Q: What does r2SCAN+rVV10 give for Co3IrGe3Sb6Se3 (No. 148)?
A: The energy of formation is -0.3 eV per atom.

Task: estimate the r2SCAN+D4 result for SbAsSeS2 (No. 14).
Answer: energy of formation -0.2 eV per atom

Task: estimate the r2SCAN+U result for Mn8Sb16O33 (No. 1).
Answer: energy of formation -1.7 eV per atom

Task: estimate the DFT (PBEsol) result for KPd4CdB2 (I-42m).
Answer: energy of formation -0.1 eV per atom

Task: estimate the r2SCAN+rVV10 result for Zn2Ge2Te5 (P-3m1).
Answer: energy of formation -0.1 eV per atom

Q: What does r2SCAN meta-GGA give for yttrium copper phosphide (YCu3P2) (No. 164)?
A: The energy of formation is -0.6 eV per atom.

Q: What does r2SCAN+rVV10 give for intermetallic Ba6PdBi2 (No. 189)?
A: The energy of formation is -0.7 eV per atom.

Q: What does r2SCAN meta-GGA give for nickel gallium oxide (Ni6Ga2O7) (No. 225)?
A: The energy of formation is -1.0 eV per atom.

Q: What does r2SCAN meta-GGA give for Tl2SiO5 (C2/c)?
A: The energy of formation is -1.6 eV per atom.

Q: What does r2SCAN+rVV10 give for hafnium zirconium oxide (HfZrO4) (No. 115)?
A: The energy of formation is -3.8 eV per atom.

Q: What does r2SCAN meta-GGA give for intermetallic CaW4Ru45Os6 (No. 187)?
A: The energy of formation is 0.0 eV per atom.

Task: estimate the r2SCAN meta-GGA result for strontium silver copper fluoride (Sr7Ag24CuF48) (No. 35).
Answer: energy of formation -2.0 eV per atom

Q: What does r2SCAN meta-GGA give for intermetallic Sr2Sn (No. 225)?
A: The energy of formation is -0.7 eV per atom.

Task: estimate the r2SCAN meta-GGA result for orthorhombic LaVO3.
Answer: energy of formation -3.3 eV per atom

Task: estimate the r2SCAN+rVV10 result for magnesium hafnium sulfide (Mg2HfS4) (No. 65).
Answer: energy of formation -1.7 eV per atom

Task: estimate the r2SCAN meta-GGA result for magnesium molybdenum nitride (MgMoN2) (No. 187).
Answer: energy of formation -1.0 eV per atom

Task: estimate the r2SCAN meta-GGA result for Ir6ZnGa5 (Immm).
Answer: energy of formation -0.5 eV per atom

Q: What does r2SCAN meta-GGA give for Ni2TiIn (Pmma)?
A: The energy of formation is -0.3 eV per atom.
In experiments on Ni2TiIn (Fm-3m), the formation enthalpy is -114 kJ/mol (by high-temperature direct reaction calorimetry).

Task: estimate the r2SCAN+rVV10 result for Zr2O3Te (No. 29).
Answer: energy of formation -3.1 eV per atom

Task: estimate the r2SCAN meta-GGA result for cesium scandium thorium selenide (CsSc3Th2Se6) (No. 166).
Answer: energy of formation -1.8 eV per atom

Q: What does r2SCAN meta-GGA give for V4MoC4 (P21/c)?
A: The energy of formation is -0.5 eV per atom.

Task: estimate the r2SCAN meta-GGA result for CsRu2P2 (I4/mmm).
Answer: energy of formation -0.7 eV per atom

Q: What does HSE06 hybrid DFT give for LiCuZnSiS4 (No. 82)?
A: The energy of formation is -0.9 eV per atom.

Q: What does r2SCAN+rVV10 give for RaAg2GeS4 (No. 40)?
A: The energy of formation is -0.9 eV per atom.